{"formula": "γ-CuBr", "case": "uniaxial [111] strain of -1%", "xc": "DFT (PBEsol)", "remark": "without LO-TO splitting", "highest-frequency Γ mode without LO–TO splitting [cm^-1]": 150, "experimental value": "unstrained CuBr (F-43m): highest zone-centre phonon 138 cm⁻¹ (single crystal, 80 K, Raman)"}
{"formula": "PbSiC2", "sg": "P3m1", "case": "P3m1 site ordering, fraction of unlike pairs = 12%", "xc": "DFT (PBE)", "ρ_calc [g cm⁻³]": 7.456, "average nearest-neighbor distance ⟨d_NN⟩ [Å]": 2.031, "a-axis lattice constant [Å]": 3.419, "unit cell dimension c [Å]": 22.82}
{"formula": "SnSi2O6", "sg": "C222", "case": "on the lattice of GeSi2O6", "xc": "DFT (PBEsol)", "average nearest-neighbor distance ⟨d_NN⟩ [Å]": 1.634, "Sn-site bond length averaged over the 4 nearest neighbours [Å]": 1.919}
{"formula": "KSnF3 (potassium tin fluoride)", "sg": "Pm-3m", "xc": "DFT (PBE)", "C44 [GPa]": 7.27, "polycrystalline Poisson's ratio ν (Hill average)": 0.348, "aggregate compressional wave velocity V_P [km/s]": 4.231, "shear sound speed (polycrystalline) [km/s]": 2.041, "θ_D from elastic constants [K]": 245.9}